DFT results

At the GAM level, monoclinic AlNbO4 (+3% uniaxial strain along [010]) shows an average high-frequency dielectric constant of 4.155 and a long-wavelength index of refraction (isotropic average) of 2.038.
At the r2SCAN level, LiNbO3-type ZnTiO3 (+1.6% uniaxial strain along [1-100]) shows a unit-cell parameter a of 5.135 Å, a c-axis lattice parameter of 13.70 Å, a mass density of 5.194 g/cc, a mean NN distance of 1.887 Å, a minimum distance from O to its nearest neighbors of 1.852 Å and a first-shell O bond distance (max.) of 2.264 Å. As measured, unstrained ZnTiO3 (R3c) has a = 5.095, c = 13.718 Å (powder X-ray diffraction). As measured, unstrained ZnTiO3 (R-3) has a density of 5.16 g/cm³.
At the r2SCAN+D3(BJ)-ATM level, tetragonal Sc5Ga3N8 (space group P4mm) shows a volume of 10.7 A^3/atom.
According to PBEsol, tetragonal RuPtAl2 (space group P4/mmm) has a bulk modulus K of 218 GPa.
At the PBEsol level, monoclinic MgCdH2O2F2 (space group Pm) shows a me* of 0.43 m0.
At the PET-OMat-S (machine-learned potential) level, rhombohedral Co3PdGeSi3 (space group R3) (remark: without LO-TO splitting) shows a highest-frequency Γ mode without LO–TO splitting of 381 cm⁻¹.
According to SevenNet-0 (machine-learned potential), tetragonal Ag2MgSiO4 (space group I-42m) has a bulk modulus K of 106 GPa.
According to r2SCAN, rhombohedral Cd2STe (space group R-3m) has a lowest q = 0 optical phonon frequency ν_opt (minus sign if imaginary) of 36.64 cm⁻¹.
According to r2SCAN, CaBeZn2O4 (space group I-42m) (remark: doubtful: it relaxed to a cell whose proportions differ from the given one's by over 8%) has a volume of 10.7 A^3/atom.
According to MACE-MPA-0 (machine-learned potential), cubic PtPdSi (space group F-43m) has a bulk modulus K of 165 GPa.
At the PET-OMat-S (machine-learned potential) level, rhombohedral CdZr2N (space group R-3m) shows a volume of 17.7 A^3/atom.
At the r2SCAN level, monoclinic MgHg5S5Se (space group Cm) shows an avg. distance from Hg to its 4 NNs of 2.581 Å.
At the LDA level, monoclinic SnBr2I2 (space group C2/c) (at 4.5 GPa) shows a lowest q = 0 optical phonon frequency ν_opt (minus sign if imaginary) of 33.65 cm⁻¹.
According to HSE06, hexagonal YAu5 (space group P6/mmm) has a heat of formation of -0.38 eV per atom.
According to r2SCAN, orthorhombic Ca3MgC8 (space group Immm) has a me* of 0.48 m0.
According to PBEsol, Sr4Te3 (space group R-3m) (-2% uniaxial strain along [11-20]) (remark: without LO-TO splitting) has a highest-frequency Γ mode without LO–TO splitting of 151 cm⁻¹.
According to MACE-MPA-0 (machine-learned potential), orthorhombic SrCaIr4Ge4 (space group Cmmm) has a lowest q = 0 optical phonon frequency ν_opt (minus sign if imaginary) of 72.10 cm⁻¹.
At the WC level, K2Te (space group P4/nmm) shows a theoretical smallest valence-to-conduction band gap at the same k-point of 1.870 eV.
At the r2SCAN+D3(BJ) level, monoclinic Li2BiSbTe4 (space group P2/m) shows a lowest q = 0 optical phonon frequency ν_opt (minus sign if imaginary) of 33.58 cm⁻¹.
At the mBEEF level, Mg3Au4Al (space group P4/mmm) shows a heat of formation of -0.70 eV per atom.
At the SevenNet-0 (machine-learned potential) level, orthorhombic Sr2MnO3 (space group Immm) (-0.5% uniaxial strain along [010]) shows a volume of 15.7 A^3/atom.
At the rev-vdW-DF2 level, cubic TaMo3 (space group Fm-3m) shows a lowest q = 0 optical phonon frequency ν_opt (minus sign if imaginary) of 188.7 cm⁻¹.
At the r2SCAN level, hexagonal SrHOBr (space group P6_3mc) shows a mh* (harmonic average over directions) of 1.380 m0.
According to HSE06, tetragonal LaMgPtGe2 (space group I-4m2) has a lowest q = 0 optical phonon frequency ν_opt (minus sign if imaginary) of 68.86 cm⁻¹.